DFT results

With PBEsol, we obtain for AuBiLaSb [Pmm2, orthorhombic] a formation energy per atom of -0.74 eV atom⁻¹. Calculations on UAsS [P4/nmm] with r²SCAN yield a magnetic moment of 0.90 Bohr magnetons per atom. Experiment gives it a saturation moment per atom of 0.39 μB (4.2 K, spontaneous moment from easy-axis magnetisation).